DFT results

[PET-OMAD-S (machine-learned potential)] VWC₂ [#187]: volume = 11.2 Å³ per atom
[DFT (PBEsol)] BaSrFeBiO₆ [#216], external pressure of 8 GPa (remark: not the ground state): volume = 13.0 Å³ per atom
[PET-MAD-S 1.6 (machine-learned potential)] CsTlIBr [#123]: volume = 47.8 Å³ per atom
[PBE+D3(BJ)] AgBiO₂ [#99], external pressure of 4.5 GPa: volume = 14.2 Å³ per atom
[LAK] Pb2HfTiO6 [R3m]: volume = 13.6 Å³ per atom
[rev-vdW-DF2] FeBNP [#187] (remark: not the ground state): volume = 11.7 Å³ per atom
[DFT (r2SCAN)] Na2Li2SSe [R3m]: volume = 21.1 Å³ per atom
[DFT (r2SCAN)] SrCaSn₂O₆ [#121]: volume = 12.9 Å³ per atom
[SevenNet-l3i5 (machine-learned potential)] Pt₃NiGe₂Si₂ [#6], -1.5% (001) biaxial strain: volume = 15.2 Å³ per atom
[PET-OMat-S (machine-learned potential)] RuRhAl₂ [#123]: volume = 13.5 Å³ per atom
[DFT (PBEsol)] Ba₂SnPbO₆ [#123], external pressure of 2.5 GPa: volume = 14.7 Å³ per atom
[DFT-LDA] Au3Cu [Pm-3m], +2% uniaxial strain along [001]: volume = 15.6 Å³ per atom; vs experimental value: unstrained Au3Cu (Pm-3m): volume = 15.58 Å³/atom (diffraction)
[DFT (PBE)] GeSc₂Se₂Te₂ [#44], -2% [001] uniaxial strain: volume = 26.3 Å³ per atom
[PET-OMAD-S (machine-learned potential)] orthorhombic BiF₃, -3% (001) biaxial strain: volume = 14.0 Å³ per atom; vs experimental value: unstrained BiF3 (Fm-3m): volume = 12.09 Å³/atom (295 K, diffraction)
[DFT (PBE)] ordered Mg₀.₅Zn₀.₅O [#156], -2.25% [11-20] uniaxial strain: volume = 12.2 Å³ per atom
[MACE-MPA-0 (machine-learned potential)] Y₂InGaO₆ [#187]: volume = 13.7 Å³ per atom
[DFT (PBEsol)] CdGa2Se4 [Fmm2]: volume = 25.0 Å³ per atom; vs experimental value: CdGa2Se4 (I-4): volume = 25.28 Å³/atom (diffraction)
[RPBE] beta-Si₃N₄: volume = 10.8 Å³ per atom; vs experimental value: volume = 10.39 Å³/atom (200 K, diffraction)
[DFT (PBE)] BaPb₃Al₂Nb₂O₁₂ [#107]: volume = 12.9 Å³ per atom
[SevenNet-0+D3(BJ) (machine-learned potential)] Li2TaSbO6 [R3], at 9 GPa: volume = 9.9 Å³ per atom
[PET-OMat-S (machine-learned potential)] HfMnSi₂ [#31]: volume = 14.4 Å³ per atom
[MACE-MPA-0 (machine-learned potential)] HfZrNb₂O₈ [#8]: volume = 13.9 Å³ per atom
[LAK] Sr₃Si₂As₄ [#15]: volume = 27.9 Å³ per atom; vs experimental value: volume = 26.78 Å³/atom (diffraction)
[r2SCAN+rVV10] Ge₂SbInTe₅ [#156], P3m1-type order, 30% pairs of dissimilar atoms: volume = 29.5 Å³ per atom
[DFT (PBEsol)] tetragonal WSi₂ [#139], -1% (100) biaxial strain: volume = 13.2 Å³ per atom; vs experimental value: unstrained WSi2 (I4/mmm): volume = 13.48 Å³/atom (diffraction)
[DFT (PBE)] Mn2PI [Cm], -1% uniaxial strain along [100]: volume = 20.3 Å³ per atom
[PET-OMat-S (machine-learned potential)] ordered W₃Ga₀.₅Al₀.₅ [#200]: volume = 15.7 Å³ per atom
[Stillinger-Weber (force field)] Hg₂Zn₅S₆Te [#160], -2% (0001) biaxial strain: volume = 22.2 Å³ per atom
[MS2] 3C-SiC [#216], +1% (001) biaxial strain: volume = 10.5 Å³ per atom; vs experimental value: unstrained SiC (F-43m): volume = 10.35 Å³/atom (diffraction)
[DFT-LDA] Mg₂PbZnTe₄ [#160]: volume = 34.1 Å³ per atom
[PET-MAD-S 1.6 (machine-learned potential)] karrooite (MgTi₂O₅), +1% (001) biaxial strain: volume = 11.5 Å³ per atom; vs experimental value: unstrained MgTi2O5 (Cmcm): volume = 11.37 Å³/atom (diffraction)
[CHGNet 0.3.0 (machine-learned potential)] Na₂WO₄ [#227]: volume = 14.3 Å³ per atom; vs experimental value: volume = 13.59 Å³/atom (298 K, diffraction)